{"compound": "L12 TiPt3", "space_group": "Pm-3m", "method": "SevenNet-0 (machine-learned potential)", "volume [Å3/atom]": 15.4, "experiment": "volume = 14.80 Å³/atom (diffraction)"}
{"compound": "SnGe4Si", "space_group": "P3m1", "method": "DFT (PBEsol)", "volume [Å3/atom]": 24.2}